With DFT-r2SCAN, we obtain for LaPb₄Te₅ (space group #139) a modulus of rigidity of 10 GPa and a Young's modulus E of 28 GPa. With DFT-r2SCAN, we obtain for SrBi2O6 (space group P-31m) a modulus of rigidity of 38 GPa and a Young's modulus E of 98 GPa. Calculations on Pt₂Co (space group #166) with DFT-r2SCAN yield a formation energy from the elements of -0.10 eV per atom. Calculations on monoclinic double perovskite strontium cobalt tungstate with r2SCAN+U yield an atomic volume of 12.5 Å3/atom. In experiments on Sr2CoWO6 (P21/c), the volume is 12.39 Å³/atom (diffraction). Calculations on HfTe₃O₈ (space group #206) with DFT-r2SCAN yield a formation energy from the elements of -1.77 eV per atom. Calculations on RePt3 (space group R-3m) with DFT-r2SCAN yield a density of 21.27 g/cc, a cohesion energy of 6.21 eV per atom and a Fermi-level density of states of 1.052 per eV per atom. Calculations on ThMgSbN (space group R-3m) with DFT-r2SCAN yield a magnetic moment of 0.00 μB per atom. Calculations on WYO₄ (space group #65) with r2SCAN+U yield a calculated bandgap energy of 1.90 eV. Calculations on Rh₂MnB (space group #62) with DFT-r2SCAN yield a magnetic moment of 0.00 μB per atom. Calculations on Ni2Mo3O12 (space group C2/c) with r2SCAN+U yield a magnetic moment of 0.00 μB per atom. With r2SCAN+rVV10, we obtain for Hg₁₃Se₂ (space group #12) (spin-paired calculation) a density of 11.88 g/cc, a cohesion energy of 1.00 eV per atom and a Fermi-level density of states of 0.262 per eV per atom. Calculations on ZnMoO₄ (zinc molybdate) (space group #82) with r2SCAN+U yield a formation energy from the elements of -1.85 eV per atom. When ZnMoO4 (P-1) is measured, the formation enthalpy is -1139.7 kJ/mol. Calculations on the (001) surface of Ba4Zn2O (space group I4/mmm) with DFT-r2SCAN (remark: on (001), next to Ba and Zn) yield a r2SCAN energy of NH₃ fragments coadsorbed on neighboring sites of -1.10 eV. Calculations on Al₃Ru₄Ta (space group #229) with DFT-r2SCAN yield an atomic volume of 13.9 Å3/atom. Calculations on LuGdCaO₄ (space group #62) with DFT-r2SCAN yield a modulus of rigidity of 67 GPa and a Young's modulus E of 169 GPa. With DFT-r2SCAN, we obtain for the (0001) surface of ScInO2 (space group R-3m) a workfunction of 4.31 eV. Calculations on the (112̄0) surface plane of NiAs-type platinum monobismuthide (space group #194) with RPBE yield a RPBE-calculated adsorption energy E_ads for CO of -0.85 eV. Calculations on pyrochlore calcium pyroantimonate with DFT-r2SCAN yield a density of 5.23 g/cc, an energy above the convex hull of competing phases of 27 meV/atom and a cohesion energy of 4.98 eV per atom. With DFT-r2SCAN, we obtain for Ti₉Hf₃K₄N₁₆ (space group #1) a density of 5.94 g/cc, an energy above the convex hull of competing phases of 46 meV/atom and a cohesion energy of 5.97 eV per atom. With DFT-r2SCAN, we obtain for the (201) surface plane of BiNiLa₃ (space group #62) a surface energy of 0.78 J m-2. Calculations on the (101̄0) surface plane of Os₄ErHo (space group #186) with r2SCAN+rVV10 yield a workfunction of 3.36 eV. Calculations on Er₃Sb₅O₁₂ (space group #217) with DFT-HSE06 (remark: 4f levels left out) yield a calculated E_g (direct) of 4.24 eV. With DFT-r2SCAN, we obtain for Al₂₀Ga₆NiNa₂O₄₁ (space group #12) a density of 4.14 g/cc, an energy above the convex hull of competing phases of 33 meV/atom and a cohesion energy of 5.93 eV per atom. Calculations on the (110) surface plane of InScMgS₄ (space group #115) with r2SCAN+rVV10 yield a surface energy of 0.72 J m-2. Calculations on AuAgO₂ (space group #14) with DFT-r2SCAN yield a magnetic moment of 0.00 μB per atom. With r2SCAN+rVV10, we obtain for BeZnI₄ (space group #62) a magnetic moment of 0.00 μB per atom. With DFT-r2SCAN, we obtain for WB₂ (tungsten diboride) (space group #187) a formation energy from the elements of -0.35 eV per atom. Calculations on LuGaO3 (space group R-3) with DFT-r2SCAN yield a modulus of rigidity of 71 GPa and a Young's modulus E of 189 GPa. With DFT-r2SCAN, we obtain for In₈Ag₂As₇Te₃ (space group #8) a B_0 of 51 GPa. Calculations on CuKRbP (space group #57) with DFT-HSE06 yield a calculated bandgap energy of 1.92 eV. Calculations on CrScBiO₇ (space group #147) with DFT-HSE06 yield a calculated bandgap energy of 2.07 eV. Calculations on Lu₃Ga₅O₁₂ garnet with an estimate of Ce³⁺'s light (r2SCAN+U ΔSCF and a learned potential's force constants) yield an estimated Ce³⁺ Stokes shift of 0.24 eV and a predicted full width at half maximum of each of the two Ce³⁺ emission sub-bands at 300 K of 207 meV.